Simulation summary

With r2SCAN, we obtain for the zirconium manganese phosphide ZrMn4P2 [P42/mnm] a magnetic moment per atom of 0.00 μB/atom.
Calculations on BaSrFe4O7 [Cc] with r2SCAN+U yield a magnetic moment per atom of 0.00 μB/atom.
Calculations on scheelite SrWO4 [I41/a] with r2SCAN+U yield a K_0 of 74 GPa. As measured, SrWO4 (I41/a) has a bulk modulus of 64 GPa.
Calculations on wurtzite gallium phosphide [P63mc] with HSE06, with r2SCAN's spin-orbit correction yield a theoretical band gap E_g in the photovoltaic cell of 2.14 eV. As measured, GaP (P63mc) has a band gap of 2.19 eV (nanostructure, film, 10 K, photoluminescence excitation).
Calculations on Ti3P [P42/n] with r2SCAN yield a theoretical band gap of 0.00 eV.
With r2SCAN, we obtain for NaMoO3F [P21/m] a magnetic moment per atom of 0.00 μB/atom.
With the RPA on a reaction (on r2SCAN's orbitals), we obtain for intermetallic Y3Cu2 [Cmmm] a RPA energy released on H2 uptake of 2.20 eV per molecule.
Calculations on CsMo6Te7 [R-3] with r2SCAN yield a shear modulus of 10 GPa and an E of 26 GPa.
With r2SCAN, we obtain for intermetallic Hf6Co8Be15 [Fm-3m] a formation energy from the elements of -0.21 eV/atom.
Calculations on CaBe2N2 [I4/mcm] with AFQMC on cohesion (with the RPA's size correction) yield an AFQMC cohesive energy of 4.969 eV/atom and a correlation share of E_coh of 33 %.
With r2SCAN, we obtain for the (041) surface plane of lanthanum nickel silicide LaNi4Si [Cmmm] (spin-unpolarized) a γ_surf of 1.63 J/m².
Calculations on the (211) surface of CaLa3H8 [Pm-3m] with r2SCAN yield a γ_surf of 0.97 J/m².
With PBEsol+DMFT at 600 K with a fixed double counting, paramagnetic, we obtain for beta1-NiZn [P4/mmm] an energy gap from paramagnetic DMFT of 0.0 eV, a DMFT mass enhancement of 1.26, an electronic specific heat coefficient γ per formula unit from dynamical mean-field theory of 1.6 mJ/(mol K²), a largest DMFT instantaneous on-site magnetic moment (z component) of 0.91 μ_B and a maximum persistent local magnetic moment along one axis in the paramagnetic state (DMFT) of 0.03 μ_B.
Calculations on double perovskite Sr2CaMoO6 with HSE06 yield a B (HSE06) of 124 GPa, a HSE06 shear modulus G of 64 GPa and a HSE06 Young's modulus of 163 GPa.
With r2SCAN, we obtain for the (001) surface plane of AlSI [P21/m] a γ_surf of 0.02 J/m².
With r2SCAN, we obtain for alpha-tin(II) pyrophosphate a theoretical band gap of 3.81 eV.
With r2SCAN, we obtain for the (01-18) surface plane of hafnium titanium nitride Hf3TiN4 [R-3m] a γ_surf of 1.59 J/m².
With r2SCAN, we obtain for the (331) surface plane of Heusler ScAu2In a work function Φ of 4.34 eV.
With r2SCAN+U, we obtain for the aluminum molybdenum fluoride Al2MoF9 [P-3m1] a formation energy from the elements of -3.49 eV/atom.
With r2SCAN, we obtain for Al4SiC4 [Pnma] a density ρ of 3.04 g/cc and an atomization energy per atom of 5.70 eV/atom. When Al4SiC4 (hexagonal, P63mc) is measured, the density is 3.03 g/cm³.
With r2SCAN, we obtain for the (010) surface plane of beta-NaFeO2-type magnesium silicon nitride a γ_surf of 2.16 J/m².
With HSE06, we obtain for the silver platinum selenide AgPt2Se3 [P-3m1] a magnetic moment per atom of 0.00 μB/atom.
With r2SCAN, we obtain for the (201) surface plane of zirconium molybdenum carbide Zr2Mo2C3 [C2/m] a γ_surf of 2.30 J/m².
Calculations on thorium tetraboride [P4/mbm] with r2SCAN yield a shear modulus of 187 GPa and an E of 431 GPa. In experiments on it, the Young's modulus is 148 GPa (ThB4 type).
Calculations on Ni4TiGeO8 [F-43m] with r2SCAN yield a V/N of 10.1 Å3/atom.
With r2SCAN, we obtain for intermetallic OsGa3 [P42/mnm] a formation energy from the elements of -0.29 eV/atom. Experiment gives it a formation enthalpy of -110 kJ/mol (298 K, direct synthesis calorimetry).
Calculations on HfSbTe [Immm] with r2SCAN yield a V/N of 25.4 Å3/atom.
With r2SCAN, we obtain for the (107) surface plane of ThSi2-type yttrium disilicide [I41/amd] a γ_surf of 0.60 J/m².
With r2SCAN, we obtain for the (131) surface plane of lanthanum platinum silicide LaPtSi2 [Cmcm] a work function Φ of 3.77 eV.
Calculations on the magnesium indium nitride Mg3InN [Pm-3m] with the RPA on formation and cohesion (on r2SCAN's orbitals) yield a RPA cohesive energy of 2.66 eV/atom.
Calculations on the sodium copper oxide Na4CuO3 [Cc] with r2SCAN+U+rVV10 (remark: the magnetic order is undecided) yield a site magnetic moment (max.) of 0.59 μ_B, a magnetization of 0.10 T and an energy gain of the FM state over the most stable alternative spin configuration of 0.0 meV per magnetic atom.
With r2SCAN, we obtain for the (103) surface plane of scandium rhodium silicide ScRh2Si2 [I4/mmm] a γ_surf of 1.78 J/m².